DFT results

HSE06 gives the (010) surface of TiPtSi2 (space group Pmn21) (5.6 Å film) a calculated bandgap of 0.00 eV. PBEsol gives the (10-10) surface of Ti2ZnN (space group P63/mmc) (7.8 Å film) a calculated bandgap of 0.00 eV. HSEsol predicts that the (110) surface of Mg1 Zn2 Zr1 (space group Fm-3m, No. 225) (20.7 Å thick) has a WF of 4.40 eV. OFR2 predicts that neutral antisite gallium on the lanthanum sublattice in Ga3 La2 Pd1 Zn4 (space group P-4m2, No. 115) (30-atom simulation cell) has an electronic density of states near the Fermi level (within about 0.4 eV) of 0.448 states/eV per atom. B3PW91 gives iron on the indium site in wurtzite InN (substitution level 1/18) a calculated largest spacing between adjacent energy levels near the Fermi level of 1.002 eV, a calculated highest occupied to lowest unoccupied eigenvalue gap of 1.002 eV, a net spin magnetisation per cell of 4.998 μB and a maximum spin magnetic moment on a single atom of 3.971 μB. In the lab, undoped InN (P63mc) shows a band gap of 0.7 eV (photoluminescence). r²SCAN gives the (110) surface of Hf5Ru4In (space group P4/mmm) (4.5 Å film) (remark: doubtful) an electronic density of states near the Fermi level (within about 0.2 eV) of 0.735 states/eV per atom. WC gives a neutral aluminum monovacancy (site 3 of 3) in Al4 Mg1 Pd3 Y2 (space group P-4m2, No. 115) (30-atom cell, chemical potentials of the pure elements) (remark: doubtful: it includes the strain energy of another functional's geometry) a defect formation enthalpy ΔHf of 0.64 eV. LDA gives the (001) surface of ZrIn2 (space group I41/amd) (13.6 Å film) a calculated bandgap of 0.00 eV. HSE06 predicts that the (101) surface of AgCu5Zn4 (space group P4/mmm) (11.4 Å film) (remark: doubtful: it includes the strain energy of another functional's geometry) has a surface energy per unit area of 1.34 J m⁻². LDA predicts that a (010) film of NiCu2Al2 (about 7 Å thick ({001} on the underlying tetragonal axes), with Ga for the outermost Al) has a WF of 4.76 eV. PBEsol predicts that Ti2Os3RuSi2 (space group Pn-3m) has an energy relative to the composition-weighted average of TiRu2Si and TiOs2Si in their Fm-3m forms of 0.672 meV/atom. PBEsol predicts that YInV2O8 (space group I-4m2) has a lowest Γ-point phonon frequency excluding acoustic modes (imaginary reported as negative) of 44.53 cm-1.